Computed values

| Formula | Space group | Case | Theory | Remark | Result | expt. |
|---|---|---|---|---|---|---|
| HoPt<sub>3</sub> | Pm-3m, #221 | - | rev-vdW-DF2 | - | cell length a 4.082 Å | a = 4.058 Å (ordered Cu3Au type) |
| CaTiSiO<sub>5</sub> | C2/c, #15 | - | PBE0 | - | formation energy per atom -3.2 eV/atom | CaTiSiO5 (P21/c): formation enthalpy = -2601.4 kJ/mol (298.15 K) |
| sulvanite Cu<sub>3</sub>VS<sub>4</sub> | P-43m, #215 | - | HSEsol | - | highest zone-center phonon frequency with LO-TO splitting 484 1/cm | - |
| tetragonal CsAuCl<sub>3</sub> perovskite | I4/mmm, #139 | - | rev-vdW-DF2 | - | volume per atom 30 Å^3/atom | volume = 30.49 Å³/atom (diffraction) |
| orthorhombic SnS | Pnma, #62 | - | B3LYP | - | static ε<sub>r</sub> 13 | static permittivity = 32 (orthorhombic, distorted NaCl) |
| K<sub>2</sub>AgIn<sub>3</sub>Se<sub>6</sub> | C2/c, #15 | - | vdW-DF-cx | - | formation energy per atom -0.7 eV/atom | - |
| BaSm<sub>2</sub>Ti<sub>4</sub>O<sub>12</sub> | Pm, #6 | - | PBEsol | - | high-frequency dielectric constant 6.11 | - |
| Heusler Ni<sub>2</sub>MnIn | - | - | AM05 | - | magnetic moment per atom 1.0 Bohr magnetons per atom | saturation moment per atom = 1.1 μB |
| fluorite CdF<sub>2</sub> | Fm-3m, #225 | - | optB88-vdW | - | aggregate shear modulus 29.7 GPa; isotropic Young's modulus 81.3 GPa; ν (polycrystalline) 0.369; elastic stiffness coefficient c<sub>11</sub> 175 GPa; elastic stiffness coefficient c<sub>12</sub> 67.8 GPa; elastic stiffness coefficient c<sub>13</sub> 67.8 GPa | shear modulus = 33 GPa, Poisson's ratio = 0.36 (fluorite, 295 K, Hill average of single-crystal constants, ultrasonic pulse), C11 = 186 GPa (fluorite, single crystal, 300 K, ultrasonic), C12 = 66.7 GPa |
| LiI | Fm-3m, #225 | - | AM05 | - | cell length a 5.977 Å | a = 6.025 Å (cubic rock salt, powder XRD) |
| antifluorite Mg<sub>2</sub>Sn | Fm-3m, #225 | - | r2SCAN | - | calculated smallest valence-to-conduction band separation at the same k-point 2.01 eV | smallest direct gap = 1.2 eV |
| rutile-type OsO<sub>2</sub> | - | - | HSE06 | - | calculated band gap 0.4 eV | - |
| AsSeI | P2<sub>1</sub>/c, #14 | - | r2SCAN | - | formation energy per atom -0.2 eV/atom | - |
| BeAl<sub>6</sub>O<sub>10</sub> | P2<sub>1</sub>/c, #14 | - | r²SCAN+rVV10 | - | cohesive energy per atom 6.55 eV/atom | - |
| defect chalcopyrite HgGa2S4 | I-4 | on the r2SCAN structure | r²SCANh | - | calculated band gap 2.6 eV | band gap = 2.84 eV (defect chalcopyrite, 298 K) |
| filled skutterudite CeOs<sub>4</sub>P<sub>12</sub> | - | - | vdW-DF2 | - | aggregate shear modulus 104 GPa; isotropic Young's modulus 246 GPa; ν (polycrystalline) 0.185; elastic stiffness coefficient c<sub>11</sub> 273 GPa; elastic stiffness coefficient c<sub>12</sub> 59.5 GPa; elastic stiffness coefficient c<sub>13</sub> 59.5 GPa | - |
| KAg2SbS4 | I-42m | - | B3LYP | - | calculated smallest valence-to-conduction band separation at the same k-point 2.43 eV | - |
| rock-salt MnS | - | - | LAK | - | spin magnetic moment of Mn 4.38 μ_B | ordered moment = 5 μB (α, for Mn, low temperature, neutron diffraction) |
| BiSbTeSe<sub>2</sub> | R3m, #160 | - | revPBE | it relaxed far from the starting structure | static ε<sub>r</sub> 54 | BiSbTeSe2 (alloy, R-3m): static permittivity = 200 (in the basal plane, Drude-Lorentz fit of far-infrared reflectivity) |
| NaB<sub>3</sub>O<sub>5</sub> | P2<sub>1</sub>/c, #14 | - | r2SCAN | - | cell length a 8.910 Å; unit cell dimension b 11.080 Å; c 12.049 Å; beta 90.34 degrees | - |
| MgB<sub>4</sub> | Pnma, #62 | - | r2SCAN | - | calculated smallest valence-to-conduction band separation at the same k-point 0.86 eV | - |
| Th<sub>2</sub>Se<sub>5</sub> | Pbcn, #60 | - | MS2 | - | cell length a 7.937 Å; unit cell dimension b 10.676 Å; c 7.938 Å | a = 7.922, b = 10.716, c = 7.938 Å (diffraction, on the paper's own axes) |
| AlB2-type NbB<sub>2</sub> | - | - | r²SCAN+rVV10 | - | cohesive energy per atom 7.23 eV/atom | cohesive energy = 480.3 kcal/mol (derived from the formation enthalpy) |
| K<sub>2</sub>Mo<sub>3</sub>O<sub>10</sub> | C2/c, #15 | - | PBE+U | - | volume per atom 18 Å^3/atom | volume = 16.02 Å³/atom (diffraction) |
| K<sub>3</sub>YF<sub>6</sub> | P2<sub>1</sub>/c, #14 | - | revTPSS | - | volume per atom 19 Å^3/atom | - |
| CsYCdSe<sub>3</sub> | Cmcm, #63 | - | r2SCAN | - | calculated band gap 2.7 eV | optical gap = 2.54 eV (for light along the 11.1 Å axis, at an unstated temperature, by optical absorption, on a single crystal) |
| Ni3V2O8 | Cmce | - | revPBE | - | aggregate shear modulus 59.3 GPa; isotropic Young's modulus 153 GPa; ν (polycrystalline) 0.287; elastic stiffness coefficient c<sub>11</sub> 186 GPa; elastic stiffness coefficient c<sub>12</sub> 75.1 GPa; elastic stiffness coefficient c<sub>13</sub> 81.1 GPa | - |
| IrAs<sub>3</sub> | Im-3, #204 | - | revPBE+D3 | - | bulk modulus B<sub>0</sub> 147 GPa | bulk modulus = 150 GPa (skutterudite) |
| scheelite-type KIO<sub>4</sub> | - | - | PBE+D3 | - | cell length a 5.772 Å; c 12.644 Å | a = 5.73, c = 12.604 Å (tetragonal, H0_4) |
| Zn2P2S6 | C2/m | - | revTPSS | - | calculated smallest valence-to-conduction band separation at the same k-point 2.69 eV | - |
| CdCl<sub>2</sub> | R-3m, #166 | using the r2SCAN-rVV10 relaxed structure | HSE06 | - | calculated band gap 4.9 eV | band gap = 6.4 eV (single crystal, near-normal-incidence reflectance) |
| NaBH<sub>4</sub> | P4<sub>2</sub>/nmc, #137 | - | vdW-DF-cx | in the model cell's axes, which needn't be the real crystal's | elastic stiffness coefficient c<sub>11</sub> 41.2 GPa; elastic stiffness coefficient c<sub>12</sub> 8.0 GPa; elastic stiffness coefficient c<sub>13</sub> 9.9 GPa; elastic stiffness coefficient c<sub>33</sub> 44.8 GPa; elastic stiffness coefficient c<sub>44</sub> 9.1 GPa; elastic stiffness coefficient c<sub>66</sub> 9.7 GPa | - |